Compound; Symmetry; System; Method; Remark; Highest Γ-point phonon frequency [cm-1]; experiment
WSSe; P-3m1; -0.75% uniaxial strain along [11-20]; CHGNet 0.3.0+D3(BJ) (machine-learned potential); without LO-TO splitting; 386; WSSe (Janus 2H-type monolayer, P3m1): highest zone-centre phonon = 420 cm⁻¹ (monolayer, 298 K, Raman)
AgCu₃Cl₄; P-43m; -; GFN1-xTB (tight binding); without LO-TO splitting; 246; -
CoMnB₂; Amm2; -; PET-OMat-S (machine-learned potential); without LO-TO splitting; 703; -
Ti₃HfC₃N; R3m; -; GFN1-xTB (tight binding); without LO-TO splitting; 605; -
GeWTe8; P422; -; PET-MAD-S 1.6 (machine-learned potential); without LO-TO splitting; 175; -
B1 ZnO; -; uniaxial strain ε = +2% along [110]; SevenNet-l3i5+D3(BJ) (machine-learned potential); without LO-TO splitting; 253; ZnO (P63mc): highest zone-centre phonon = 552 cm⁻¹ (the silent B1 mode, at 10 K, by inelastic neutron scattering, on a single crystal)
Ge₃Si₃N₈; P-6; (0001) plane strained biaxially by -2%; PET-OMAD-S (machine-learned potential); without LO-TO splitting; 1013; -
Si₂GeN₄; P2₁/m; uniaxial strain ε = +2% along [010]; GGA-PBEsol; without LO-TO splitting; 999; -
AuPt; P4/mmm; (110) plane strained biaxially by +1%; GGA-PBEsol; without LO-TO splitting; 174; -
AlBNSb; P-6m2; with the lattice vectors of AlBNAs; rVV10; "doubtful: it relaxed to a cell whose proportions differ from the given one's by over 8%; without LO-TO splitting"; 1140; -
PbMgS₂; R3m; -; GGA-PBE; without LO-TO splitting; 316; -
CuRh; P-6m2; -; GGA-PBE; without LO-TO splitting; 244; -
InZn₈Y₂Ag; Pmmm; -; PET-MAD-S 1.6 (machine-learned potential); without LO-TO splitting; 219; -
AlB₃N₄; R3m; P = 4.5 GPa; GGA-PBE; without LO-TO splitting; 1218; -
Al₂Mo; I4/mmm; -; GGA-PBE; without LO-TO splitting; 303; -
2H-SiC; P6₃mc; -; GGA-PBEsol; without LO-TO splitting; 826; SiC (3-layer polytype, F-43m): highest zone-centre phonon = 795 cm⁻¹ (Raman)
Co₅RuTaAl; Pmm2; -; MACE-MPA-0 (machine-learned potential); without LO-TO splitting; 312; -
Sn₄Ge₇Si; P3m1; -; PET-OMAD-S (machine-learned potential); without LO-TO splitting; 350; -
α-GeTe; -; (0001) plane strained biaxially by +2.25%; PET-OMAD-S (machine-learned potential); without LO-TO splitting; 92; unstrained GeTe (rhombohedral, R3m): highest zone-centre phonon = 123 cm⁻¹ (A1 mode, Raman)
lonsdaleite Ge; -; uniaxial strain ε = -0.75% along [11-20]; Tersoff (force field); without LO-TO splitting; 335; unstrained Ge (4-layer polytype, P63/mmc): highest zone-centre phonon = 299 cm⁻¹ (powder, Raman)
Sn2SeTe; P4/mmm; -; r²SCAN; without LO-TO splitting; 71; -
epsilon-InSe; P-6m2; +2% biaxial strain in the (0001) plane, other dimensions held; PBE+D3(BJ); without LO-TO splitting; 216; unstrained InSe (P-6m2): highest zone-centre phonon = 226 cm⁻¹ (Raman scattering)
CdPSe3; -; sheet; r²SCAN; "doubtful; without LO-TO splitting"; 465; -
GeS; R3m; (0001) plane strained biaxially by -1.5%; MACE-MPA-0 (machine-learned potential); "doubtful: it relaxed to a cell whose proportions differ from the given one's by over 8%; without LO-TO splitting"; 224; -